First-principles data

At the r2SCAN+U level, AgCo7Au8O16 (space group P-3m1, #164) shows a density of 10.76 g/cm³, an energy above competing phases of 51 meV/atom and a states at Fermi level of 0.05 per eV per atom. At the r2SCAN+rVV10 level, Li5IrPt4In6 (space group F-43m) shows a density of 10.66 g/cm³, an energy above competing phases of 67 meV/atom, a cohesive energy of 4.02 eV/atom and a states at Fermi level of 0.37 per eV per atom. According to G0W0 from r2SCAN (with r2SCAN's spin-orbit coupling added), ZnInGaSnN4 (space group I-4, #82) has a computed least direct gap by G0W0 with spin-orbit coupling of 1.29 eV and a computed excess of the least direct gap over the band gap by G0W0 with spin-orbit coupling of 0.00 eV. According to r²SCAN, ScIr2Si2 (space group I4/mmm, #139) has a magnetic moment of 0.00 μB per atom. According to r²SCAN, Lu3Ni7B2(10-10) (space group P63/mmc, #194) (spin-paired calculation) has a work function of 3.74 eV. According to r2SCAN+rVV10, Ga5B3P8 (space group P-4) has a computed band gap of 1.20 eV. At the r2SCAN+rVV10 level, D022 vanadium trialuminide shows a formation energy of -0.33 eV per atom. In the lab, it shows a formation enthalpy of -111 kJ/mol (at 298 K, by calorimetry). According to r²SCAN, a helium interstitial in ScOs4Si2 (space group P42/mnm, #136) (remark: in a cell of 28 atoms) has a binding energy of one added He atom of -2.72 eV and a volume that one added He atom takes up of 4.8 Å³. At the r²SCAN level, YNb3O6 (space group P-62m, #189) shows a magnetic moment of 0.00 μB per atom. At the r²SCAN level, LaNi3Ge3 (space group C2/m, #12) shows a density of 7.82 g/cm³, an energy above competing phases of 46 meV/atom, a cohesive energy of 4.75 eV/atom and a states at Fermi level of 0.52 per eV per atom. At the HSE06 level, Ni6Cr2O9 (space group P-31m, #162) shows a volume of 9.5 Å³ per atom. According to r²SCAN, U2ZrO4Cl8 (space group P-1, #2) has a formation energy of -2.40 eV per atom.